First-principles data

We ran N12 on MgHg2Se2S (space group P1, #1) and found that its atomic volume is 26.8 A^3/atom. When GaN (P63mc) is measured, the volume is 11.52 Å³/atom (diffraction). We ran PBEsol on rock-salt GaN (space group Fm-3m) and found that its atomic volume is 9.4 A^3/atom. We ran PBEsol on YAgS2 (space group P2/m, #10) and found that its atomic volume is 22.3 A^3/atom. When ordered Zr0.5Ti0.5NbI6 (space group C2/m, #12) is calculated with rev-vdW-DF2 (remark: doubtful), the atomic volume is 34.8 A^3/atom. When SnSiO4 (space group Cc) is calculated with PBEsol, the atomic volume is 16.6 A^3/atom. We ran r²SCAN+D4+SOC on CuBi (space group Pmma, #51) and found that its atomic volume is 22.0 A^3/atom. When ordered Cd0.6Hg0.4Se0.2Te0.8 (space group Cm, #8) is calculated with PBEsol, the atomic volume is 33.1 A^3/atom. When CaMgCu2P2 (space group P-3m1) is calculated with PET-OMAD-S (machine-learned potential), the atomic volume is 16.3 A^3/atom. When SrCaMgAsSb (space group Cmc2_1, #36) is calculated with HSE06, the atomic volume is 29.6 A^3/atom. When ordered Hf0.5Zr0.5Si2 (space group P-1, #2) is calculated with PET-OMAD-S (machine-learned potential), the atomic volume is 16.1 A^3/atom. When PtAg5 (space group P-62m, #189) is calculated with EAM (force field), the atomic volume is 16.3 A^3/atom. We ran r2SCAN on SrZnGa (space group P63/mmc) and found that its atomic volume is 25.2 A^3/atom. When Mg3NiO4 (space group Cmmm) is calculated with MACE-MPA-0 (machine-learned potential), the atomic volume is 9.7 A^3/atom. We ran r2SCAN on Ti4MoCo3 (space group P4/mmm, #123) and found that its atomic volume is 13.6 A^3/atom. When Li4ZnN2 (space group R-3m, #166) is calculated with PBEsol, the atomic volume is 10.2 A^3/atom. We ran PBEsol on AlHfNbO6 (space group P4_2nm, #102) and found that its atomic volume is 11.0 A^3/atom.